Computed values

When F5 O1 Ti1 Tl3 (space group P1) is calculated with HSE06, the theoretical widest gap in the density of states around EF is 4.691 eV and the theoretical energy of the lowest unoccupied state relative to the highest occupied state is 4.691 eV.
We ran evGW0@PBEsol on Cd1 In4 P4 S1 (space group R3m) and found that its theoretical widest gap in the density of states around EF is 1.118 eV and its theoretical energy of the lowest unoccupied state relative to the highest occupied state is 1.118 eV.
We ran HSE06 on a Cu-on-In substitution (Cu_In) in WZ indium monoarsenide (substituted fraction x = 1/18) and found that its theoretical widest gap in the density of states around EF is 0.305 eV and its theoretical energy of the lowest unoccupied state relative to the highest occupied state is 0.000 eV. Experimentally, InAs (wurtzite, P63mc) has a band gap of 0.44 eV (nanostructure, 300 K, polarized photocurrent spectroscopy).
We ran HSE06 on O6 Sc2 Ti1 V1 (space group R3) (remark: not the ground state) and found that its theoretical widest gap in the density of states around EF is 3.125 eV, its theoretical energy of the lowest unoccupied state relative to the highest occupied state is 1.615 eV and its largest atomic spin magnetic moment is 2.494 Bohr magnetons.
We ran GFN1-xTB (tight binding) on a Ga-on-Ge substitution (Ga_Ge) (3-fold site) in germanium carbide (space group P-6m2) (substituted fraction x = 1/16) and found that its theoretical widest gap in the density of states around EF is 1.552 eV and its theoretical energy of the lowest unoccupied state relative to the highest occupied state is 0.000 eV.
When a neutral O interstitial in Ga7P3AsSb3 (space group Cm) (42-atom cell) is calculated with PBEsol0, the theoretical widest gap in the density of states around EF is 0.600 eV and the theoretical energy of the lowest unoccupied state relative to the highest occupied state is 0.600 eV.
We ran DSH on Ba1 N3 W1 (space group P1) and found that its theoretical widest gap in the density of states around EF is 2.034 eV and its theoretical energy of the lowest unoccupied state relative to the highest occupied state is 2.034 eV.
We ran evGW0@r2SCAN on ZrS (space group I41md) (remark: doubtful) and found that its theoretical widest gap in the density of states around EF is 0.229 eV and its theoretical energy of the lowest unoccupied state relative to the highest occupied state is 0.229 eV. As measured, ZrS (NaCl type, Fm-3m) has a band gap of 0 eV (a metal, no gap).
When Ge3 Se1 Sn1 Te3 (space group Pm) is calculated with HSE06, the theoretical widest gap in the density of states around EF is 0.713 eV and the theoretical energy of the lowest unoccupied state relative to the highest occupied state is 0.713 eV.
We ran HSE12s on SrSnF6 (space group R-3) and found that its theoretical widest gap in the density of states around EF is 8.707 eV and its theoretical energy of the lowest unoccupied state relative to the highest occupied state is 8.707 eV.
We ran r2SCAN on a Ba-on-Y substitution (Ba_Y) in yttrium orthoscandate (space group Imma) (25% Ba-doped) and found that its theoretical widest gap in the density of states around EF is 4.045 eV and its theoretical energy of the lowest unoccupied state relative to the highest occupied state is 0.077 eV. Measurements on YScO3 (amorphous) find a band gap of 6.0 eV (film).
We ran HSE06 on a Bi-on-Se substitution (Bi_Se) in S3 Se1 Zn4 (space group P63mc) (substituted fraction x = 1/6) (remark: doubtful: the k-mesh, or the interpolation on it, may be too coarse) and found that its theoretical widest gap in the density of states around EF is 1.138 eV, its net spin magnetisation per cell is 0.000 Bohr magnetons and its largest atomic spin magnetic moment is 0.000 Bohr magnetons.
When a Pd-on-Mg substitution (Pd_Mg) in geikielite (magnesium titanium trioxide) (space group R-3) (substituted fraction x = 1/8) is calculated with PBEsol+SOC (remark: doubtful), the theoretical widest gap in the density of states around EF is 0.971 eV. In the lab, undoped MgTiO3 (geikielite, R-3) shows a band gap of 3.7 eV.
We ran HSE06 on a Ni-on-B substitution (Ni_B) in cubic boron monoarsenide (space group F-43m) (substituted fraction x = 1/27) (remark: doubtful: the moment doesn't fit the electron count, so bands are partly filled on this k-mesh) and found that its theoretical widest gap in the density of states around EF is 0.282 eV, its theoretical energy of the lowest unoccupied state relative to the highest occupied state is 0.000 eV, its net spin magnetisation per cell is 1.25 Bohr magnetons and its largest atomic spin magnetic moment is 0.590 Bohr magnetons. Measurements on undoped BAs (cubic, F-43m) find a band gap of 1.81 eV.
We ran r2SCAN+D3(BJ) on Bi2InSb3Te9 (space group P3m1) and found that its theoretical widest gap in the density of states around EF is 0.250 eV and its theoretical energy of the lowest unoccupied state relative to the highest occupied state is 0.250 eV.
When Pt1 Se6 Sn2 (space group P-31m) is calculated with HSE06, the theoretical widest gap in the density of states around EF is 1.503 eV and the theoretical energy of the lowest unoccupied state relative to the highest occupied state is 1.503 eV.
When a Cl-on-Se substitution (Cl_Se) in Pb2 Se1 Sn2 Te3 (space group P1) (substituted fraction x = 1/4) is calculated with HSE06, the theoretical widest gap in the density of states around EF is 0.492 eV and the theoretical energy of the lowest unoccupied state relative to the highest occupied state is 0.000 eV.
When zinc-blende beryllium selenide (space group F-43m) is calculated with HSE06, the theoretical widest gap in the density of states around EF is 3.587 eV and the theoretical energy of the lowest unoccupied state relative to the highest occupied state is 3.587 eV. Experimentally, BeSe (F-43m) has a band gap of 4.2 eV.
We ran HSE06 on As substituting for Sc (site 1 of 2) in Y3ScO6 (space group R-3) (1 in 4) and found that its theoretical widest gap in the density of states around EF is 4.165 eV and its theoretical energy of the lowest unoccupied state relative to the highest occupied state is 4.165 eV.
We ran AM05 on Sc5In3N8 (space group P2/m) and found that its theoretical widest gap in the density of states around EF is 0.831 eV and its theoretical energy of the lowest unoccupied state relative to the highest occupied state is 0.831 eV.
When a neutral Ge vacancy (V_Ge) in zinc germanium dinitride (space group R3m) (supercell of 28 atoms) is calculated with PBE0 (remark: doubtful: the moment doesn't fit the electron count, so bands are partly filled on this k-mesh), the theoretical widest gap in the density of states around EF is 1.372 eV, the theoretical energy of the lowest unoccupied state relative to the highest occupied state is 0.000 eV, the net spin magnetisation per cell is 1.25 Bohr magnetons and the largest atomic spin magnetic moment is 0.975 Bohr magnetons. In experiments on undoped ZnGeN2 (Pna21), the band gap is 3.2 eV (powder, diffuse reflectance at room temperature).
We ran TASK on a P-on-S substitution (P_S) in S1 Te3 Zn4 (space group I-42m) (substituted fraction x = 1/4) and found that its theoretical widest gap in the density of states around EF is 2.527 eV and its theoretical energy of the lowest unoccupied state relative to the highest occupied state is 0.000 eV.
When Hg1 Te4 Zn3 (space group Pmm2) is calculated with rev-vdW-DF2, the theoretical widest gap in the density of states around EF is 0.449 eV and the theoretical energy of the lowest unoccupied state relative to the highest occupied state is 0.449 eV.
When a neutral Br vacancy (V_Br) (4-fold site) in potassium tribromide (space group R-3m) (supercell of 32 atoms) is calculated with DD-RSH-CAM (remark: doubtful), the theoretical widest gap in the density of states around EF is 3.924 eV.